DFT results

GeSiO$_{4}$ (#65) | HSE03 | computed E$_{g}$ (direct): 4.280 eV
Bi$_{3}$Se$_{4}$ (#166), substitutional As impurity at the Bi site (site 1 of 2), 1 in every 12 substituted | PBE+D3(BJ) | unit cell dimension a: 4.285 Å | c: 36.74 Å | average distance from the dopant site to its 6 nearest neighbors: 2.783 Å | relative change in mean atomic volume: -1.994 %
lithium zirconium nitride (#164), (10$\bar{1}$1) slab, thickness t = 10.0 Å | GGA-PBE | CBM depth below vacuum: 2.3 eV
GaAl3Sb4 (R3m), (11-20) surface, 6.6 Å film | LDA | ionization potential: 4.9 eV
GaIn$_{5}$SbAs$_{5}$ (#8) | r²SCAN | ΔE$_{mix}$ vs. Cm In$_{5}$GaAs$_{6}$ and Cm In$_{5}$GaSb$_{6}$: 11.45 meV atom⁻¹
SnSiGeO$_{6}$ (#1), neutral O vacancy (site 5 of 6), calculated in a cell of 27 atoms | GGA-PBEsol | avg. 1NN radial relaxation around the defect (+ outward, − inward): -0.241 Å | largest host-atom relaxation distance: 0.446 Å
TiTaSi4 (Amm2) | GGA-PBEsol | unit cell dimension a: 3.573 Å | unit cell dimension b: 3.528 Å | c: 13.58 Å
Sn$_{3}$Si$_{2}$GeO$_{12}$ (#3) | GGA-PBE | max. Γ phonon freq. (computed cell): 979.1 cm^-1
Li$_{8}$Se$_{3}$S (#221) | MACE-MPA-0 (machine-learned potential) | mean atomic volume: 18 Å³ per atom
ScGaO3 (R3c) | GGA-PBEsol | mean atomic volume: 11 Å³ per atom
NiPt$_{2}$Fe (#123), substitutional Al impurity at the Ni site, 12.5% Al substitution | GGA-PBE | mean density of states in a window of roughly ±0.4 eV centred on E$_{F}$: 1.070 states/eV per atom | spin polarization ratio near the Fermi energy: -36.51 % | total spin moment per cell: 32.81 Bohr magnetons | maximum local spin moment: 2.995 Bohr magnetons
rock-salt CaO (Fm-3m), (110) surface, 5.1 Å film | HSE06@PBE | CBM depth below vacuum: 1.7 eV [experiment: CaO (Fm-3m): electron affinity = 1 eV]
ZrHfSi$_{2}$O$_{8}$ (#119), substitutional Sb impurity at the Si site (site 2 of 2), 1 in every 6 substituted | SevenNet-l3i5 (machine-learned potential) | energy of substitution: 6.4 eV
Ge$_{4}$SnSiN$_{8}$ (#160), neutral Ge vacancy (4-fold site), 28-atom supercell, referenced to the pure elements | GGA-PBE (remark: doubtful: it includes the strain energy of another functional's geometry) | defect formation enthalpy ΔH$_{f}$: 7.8 eV
In$_{2}$SeS (#164), neutral S vacancy, 32-atom supercell, referenced to the pure elements | PET-MAD-S 1.6 (machine-learned potential) (remark: doubtful: it includes the strain energy of another functional's geometry) | defect formation enthalpy ΔH$_{f}$: 2.9 eV
AlCl3 (C2/m), under -1.5% of biaxial strain in the (001) plane | PBE+D3(BJ) | unit cell dimension a: 5.846 Å | unit cell dimension b: 10.12 Å | c: 6.154 Å [experiment: AlCl3 (C2/m): a = 5.914, b = 10.234, c = 6.148 Å (diffraction structure refinement, on the paper's own axes)]
SnRbCsBr$_{6}$ (#216) | TPSS | computed E$_{gap}$: 1.6 eV
Cd$_{6}$Te$_{5}$Se (#8) | vdW-DF | orientationally averaged effective hole mass (harmonic average): 0.127 mₑ
Ga$_{3}$InP$_{3}$As (#1) | PBEsol+D3(BJ) | orientationally averaged effective hole mass (harmonic average): 0.155 mₑ
FeBi$_{2}$ScO$_{6}$ (#146) | PBE+U | maximum local spin moment: 4.131 Bohr magnetons
SnHfSSe$_{3}$ (#156), substitutional As impurity at the Se site (site 1 of 3), 1 in every 12 substituted | LAK | computed largest gap near E$_{F}$: 0.317 eV | computed energy of the lowest unoccupied state relative to the highest occupied state: 0.000 eV
aluminum orthotantalate, (001)-oriented film, t ≈ 10 Å, outermost O atoms replaced with Te | HSEsol | computed E$_{gap}$: 0.6 eV
Al$_{2}$InP$_{2}$As (#156), (11$\bar{2}$0) slab, thickness t = 10.0 Å | GGA-PBEsol | average nearest-neighbor distance ⟨d$_{NN}$⟩: 2.389 Å | z$_{max}$ − z$_{min}$ of the slab's atomic positions: 8.732 Å | separation of the closest pair of atoms: 2.312 Å
Ga$_{4}$Se$_{3}$S (#156), substitutional Ge impurity at the Ga site (site 1 of 4), 1 in every 16 substituted | PET-OMat-S+D3(BJ) (machine-learned potential) | energy of substitution: 1.1 eV
AlIn$_{2}$N$_{3}$ (#36), (100) slab, thickness t = 10.3 Å | HSE06@PBE | computed E$_{g}$ (direct): 1.789 eV
W3Mo2 (Fmmm), (010) surface, 4.5 Å film | optB88-vdW | mean density of states in a window of roughly ±0.2 eV centred on E$_{F}$: 0.911 states/eV per atom
W3MoSi8 (Pmmm), neutral Si vacancy (next to 2 Mo, 5 Si and 3 W), 24-atom cell, from the pure elements | PET-OMAD-S (machine-learned potential) | defect formation enthalpy ΔH$_{f}$: 2.4 eV
Ta2O5 (Cmmm) | optB88-vdW | computed E$_{g}$ (direct): 2.705 eV [experiment: Ta2O5 (Amm2): band gap = 4.0 eV (powder, diffuse reflectance)]
LiNaSb$_{2}$Se$_{4}$ (#8), (010) slab, thickness t = 5.7 Å | SCAN | ionization potential: 5.0 eV
Al$_{2}$Ru$_{4}$NbTi (#166) | GGA-PBEsol (remark: doubtful) | mean density of states in a window of roughly ±0.4 eV centred on E$_{F}$: 0.457 states/eV per atom
zinc-blende ScN (F-43m), (110) surface, 5.1 Å film | r²SCAN | CBM depth below vacuum: 2.1 eV
AlGaAs$_{2}$ (#5), (100) slab, thickness t = 14.2 Å | PBE0@PBE | computed E$_{gap}$: 2.1 eV